Simulation summary

Compound	Space group	System	Functional	Remark	Enthalpy of formation [eV atom⁻¹]	expt.
BiSbSe3	R3m	sheet, 1 layer	revPBE+D3(BJ)	doubtful: it includes the strain energy of another functional's geometry	-0.23	-
eta-AuSn₄	Ccce	-	PBEsol	doubtful: it includes the strain energy of another functional's geometry	-0.12	AuSn4 (phase not stated): formation enthalpy -9.25 kcal/mol (298.15 K)
AgW3	Fm-3m	-	r2SCAN	doubtful: it includes the strain energy of another functional's geometry	0.73	-
Hf3ZrC2Si2	Pm	-	PBEsol	-	-0.47	-
SnBiSbTe₄	R3m	2D sheet, 1L nanosheet	optB88-vdW	doubtful: it includes the strain energy of another functional's geometry	-0.16	-
hafnium zinc mercury oxide Hf₂ZnHgO₆	R3	-	MACE-MPA-0 (machine-learned potential)	-	-2.53	-
β-trigermanium tetranitride	-	-	PBE	doubtful	0.01	Ge3N4 (phase not stated): formation enthalpy -61.9 kJ/mol, or -0.0917 eV/atom (298 K)
Al5InP3As3	Cm	-	MACE-MPA-0 (machine-learned potential)	-	-0.48	-
aluminum gallium arsenide Al₃Ga₅As₈	Cm	-	PBE	-	-0.40	-
AlB2-type magnesium diboride	P6/mmm	-	LDA	-	-0.16	formation enthalpy -51.5 kJ/mol (calorimetry)
tungsten molybdenum selenide WMoSe₄	Pmma	2D sheet, 1L nanosheet	PBE+D3(BJ)	-	-0.51	-
Ta₃Pb₃SeS₅	P31m	-	LDA	-	-0.98	-
titanium vanadium oxide TiVO₄	Cmmm	-	PBE	doubtful: it includes the strain energy of another functional's geometry	-2.71	-
GaSbSeTe₂	Imm2	-	PET-OMat-S (machine-learned potential)	-	-0.10	-
AgAl6	C2/m	-	MACE-MPA-0 (machine-learned potential)	-	0.02	-
GeSi₂	P3m1	-	PBEsol	-	0.02	-
sodium cobalt iron fluoride Na₂CoFeF₆	C2/m	-	PBE	-	-2.18	-
HfZrS6	-	sheet	PBEsol	-	-1.29	-
MnPtSe₃S	-	2D sheet	MACE-MPA-0 (machine-learned potential)	-	-0.40	-
CoNiGeSi	P2₁	-	PET-OMat-S (machine-learned potential)	-	-0.33	-
In₃Al₃As₂Sb₄	Cm	-	PBEsol	doubtful: it includes the strain energy of another functional's geometry	-0.11	-
intermetallic ThAg₂	P6/mmm	-	r²SCAN+D3(BJ)	-	-0.15	-
In₂Ga₂SbAsBi₂	R3m	-	optB88-vdW	doubtful: it includes the strain energy of another functional's geometry	-0.01	-
AsTaO4	Pnna	-	LDA	doubtful: it includes the strain energy of another functional's geometry	-2.45	-
Tl3Ga3Se5Te	Cm	-	SevenNet-0+D3(BJ) (machine-learned potential)	-	-0.35	-
WSeTe	R3m	-	PBE+D3(BJ)	-	-0.29	-
intermetallic Au₂InSn	Pmn2₁	-	PBE	doubtful: it includes the strain energy of another functional's geometry	-0.10	-
magnesium zinc iodide Mg₃ZnI₈	P3̄m1	-	PET-MAD-S 1.6+D3(BJ) (machine-learned potential)	-	-1.32	-
magnesium cadmium sulfide MgCdS₂	R3m	-	SevenNet-0+D3(BJ) (machine-learned potential)	-	-1.09	-
Hf2P3I3	Pm	sheet, 1 layer	PET-MAD-S 1.6 (machine-learned potential)	doubtful: it includes the strain energy of another functional's geometry	-0.53	-
Mg₂Cd₂SnSiO₈	Imm2	-	PBEsol	-	-1.99	-
intermetallic Ag₃Li₂Cd	P3̄m1	-	PBE+D3(BJ)	doubtful: it includes the strain energy of another functional's geometry	-0.22	-